Computed values

Pb2CdS2Se (space group P-3m1), (10-10) surface, 7.1 Å film by PW91 -> electron affinity 4.0 eV
In1 N1(11-20) slab, 5.4 Å thick by PBE -> average nearest-neighbor distance 2.109 angstrom, geometric slab thickness excluding atomic radii 3.664 angstrom, minimum nearest-neighbour distance 2.081 angstrom
Ti2CN (space group R-3m), (11-20) surface, 6.0 Å film by WC -> theoretical energy gap 0.0 eV
cubic As1 In1(001) slab (space group Pa-3), 7.5 Å thick by HSE03 (remark: doubtful: the cells may differ in a second way, such as a distortion that only some of them made, so their differences needn't come from the stated change) -> ionization energy 5.4 eV [lab value: As1 In1 (F-43m): ionisation energy 5.3 eV (photoemission threshold)]
monoclinic Al2 Ga1 In1 N4 (space group Cm), neutral missing Al atom (site 4 of 4), 32 atoms per supercell by PBEsol (remark: doubtful: the moment doesn't fit the electron count, so bands are partly filled on this k-mesh) -> total spin magnetic moment of the cell 2.472 Bohr magnetons, highest spin moment of any atom 0.476 Bohr magnetons
HfP (space group Fm-3m), (001) surface, 15.7 Å film by PBE -> specific surface energy 0.7 J/m^2
cubic Li1 Ni2 Sn1 (space group Fm-3m) by PBE -> ΔEf -0.3 eV per atom
trigonal B6 N1 P5 (space group P31m) by PBEsol+D3 -> CBM effective mass 0.34 mₑ
tetragonal As2 Mg2 P4 Zn1 (space group P-42m) by r2SCAN -> density of electronic states g(E) within roughly 0.4 eV on either side of the Fermi level 0.246 states/eV per atom
dhcp Al(0001) slab, 16.4 Å thick by PW91 -> specific surface energy 0.8 J/m^2 [lab value: Al (Fm-3m): mean surface energy 1.14 J/m² (at 23-32% of melting temperature, possibly oxidized surface, void annealing)]
Cr2ICl5, sheet by PBE (remark: doubtful) -> ionization energy 6.5 eV
Hf4N3 (space group R3m), Zr substituting for Hf (site 2 of 4), 25% Zr by r2SCAN (remark: doubtful) -> density of electronic states g(E) within roughly 0.4 eV on either side of the Fermi level 0.424 states/eV per atom
trigonal Ge7 Si5 (space group P3m1), neutral missing Ge atom (site 4 of 7), 48 atoms per supercell by r2SCAN (remark: doubtful: the moment doesn't fit the electron count, so bands are partly filled on this k-mesh) -> total spin magnetic moment of the cell 0.667 Bohr magnetons, highest spin moment of any atom 0.172 Bohr magnetons
chalcopyrite AgGaTe2(110) slab, 4.5 Å thick by r²SCAN+D3(BJ) -> theoretical lowest direct bandgap 2.154 eV [lab value: bulk AgGaTe2 (chalcopyrite, I-42d): band gap 1.32 eV (direct)]
zinc-blende SiGe(110) slab, hydrogen-terminated film, 7.8 Å thick by PBE0@PBE -> ionization energy 5.2 eV
trigonal C2 Si1 Zr1 (space group P3m1) by LDA (remark: doubtful: it includes the strain energy of another functional's geometry) -> ΔEf 0.0 eV per atom
tolbachite (CuCl2) (space group C2/m), two-dimensional structure, 2 layers thick by rSCAN -> net magnetization 0.3 Bohr magnetons per atom
MgAl2 (space group Fd-3m), neutral Al-on-Mg antisite, 48-atom cell by PBEsol -> density of electronic states g(E) within roughly 0.4 eV on either side of the Fermi level 0.388 states/eV per atom
trigonal Ag9 Ga1 Sn2 (space group P-3m1) by PBEsol -> density of electronic states g(E) within roughly 0.4 eV on either side of the Fermi level 0.310 states/eV per atom, Γ-point frequency of the computational cell's topmost phonon branch 161.5 cm⁻¹, Ag3Ga–Ag3Sn mixing energy (Pm-3m endmembers as reference) 10.15 meV atom⁻¹
trigonal Al1 As2 Ga1(11-20) slab (space group P3m1), 10.1 Å thick by PBE -> average nearest-neighbor distance 2.465 angstrom, geometric slab thickness excluding atomic radii 8.544 angstrom, minimum nearest-neighbour distance 2.422 angstrom
hexagonal N2 V1 W1(11-20) slab (space group P-6m2), 8.5 Å thick by PBE -> density of electronic states g(E) within roughly 0.2 eV on either side of the Fermi level 0.431 states/eV per atom
MoRu (space group Pm-3m), (110) surface, 6.6 Å film by PBEsol -> E_vac − EF 4.7 eV
orthorhombic Al6 Ta1 Ti1 (space group Cmmm), neutral Ti-on-Al antisite (site 3 of 3), biaxial ε∥ = +1.5% on (001) ≡ {110}_tet, 32 atoms/cell, μi from the pure elements by PET-OMAD-S (machine-learned potential) -> formation energy 0.4 eV
Al5Ga3P7Sb (space group Cm) by SevenNet-0 (machine-learned potential) -> atomic volume 22 Å³ per atom
orthorhombic Hf1 O3 Pb1(001) slab (space group Pnma), 11.6 Å thick by PBEsol -> electron affinity 3.3 eV
monoclinic Ge2 N8 Si3 Sn1 (space group Pm), neutral missing N atom (site 5 of 8), 28 atoms per supercell by PBEsol (remark: doubtful) -> total spin magnetic moment of the cell 0.082 Bohr magnetons, highest spin moment of any atom 0.023 Bohr magnetons
rock-salt SrO(001) slab (space group Fm-3m), 7.8 Å thick by r2SCAN (remark: doubtful: it includes the strain energy of another functional's geometry) -> specific surface energy 0.6 J/m^2
SiC (space group P-6m2) by LAK -> theoretical energy gap 2.1 eV [lab value: SiC (4H, P63mc): band gap 3.26 eV (300 K)]
rhombohedral Cd1 F6 Pt1 (space group R-3), neutral missing Cd atom, 32-atom host supercell, chemical potentials taken from the elemental phases by LDA (remark: doubtful: it includes the strain energy of another functional's geometry) -> formation energy 6.2 eV
rock-salt LiCl (space group Fm-3m) by PBEsol -> direction-averaged optical dielectric constant 3.082, directionally averaged long-wavelength refractive index 1.756, extraordinary minus ordinary refractive index 0.000 [lab value: electronic permittivity 2.7 (NaCl type, infrared reflectivity oscillator fit), refractive index 1.662 (at 589.3 nm, immersion method)]
cubic K2SiF6 (space group Fm-3m), neutral F vacancy, 36-atom cell, from the pure elements by r2SCAN -> formation energy 6.6 eV
trigonal Ba1 H1 Si1 Tl1(11-20) slab (space group P3m1), 4.5 Å thick by HSE06@PBE -> ionization energy 3.7 eV